Within PET-OMAD-S (machine-learned potential), Ga2N5SbScY (Imm2) is found to have a heat of formation of -0.64 eV/atom. Zr_Ga in GaN3Sc2 (I4/mmm) (1 out of 5) was studied in GGA-PBEsol, where its length of lattice vector a equals 3.139 Å, its c-axis lattice parameter equals 13.21 Å, its avg. dopant–NN distance (6 neighbors) equals 2.218 Å and its volume change per atom equals 1.279 %. The (010) surface of VFeB2 (Amm2) (7.5 Å film) was studied in GGA-PBE, where its total magnetic moment per atom equals 0.42 μ_B/atom. Within GGA-PBE, a two-dimensional (2D) nanosheet of PtS2 (P-3m1) (2L) is found to have a calculated VBM–CBM gap of 0.82 eV. Experiment gives PtS2 (P-3m1) an optical gap of 1.6 eV (nanostructure, 1 layer).